1. Rb2TlInTe2 (Pm): HSE06 hybrid DFT volume 43.2 Å³ per atom
2. SiH3I (Cmc21), at 4 GPa: r²SCAN+D3(BJ) volume 15.2 Å³ per atom [expt.: SiH3I (P21/c) at ambient pressure: volume = 19.59 Å³/atom (diffraction)]
3. PtS (P4_2/m, tetragonal), uniaxial strain ∥ [110]: -4.5%: r²SCAN+rVV10 volume 16.8 Å³ per atom [expt.: unstrained PtS (P42/mmc): volume = 18.36 Å³/atom (diffraction)]
4. CdRh2 (Fd-3m, cubic): PET-OMat-S (machine-learned potential) volume 16.6 Å³ per atom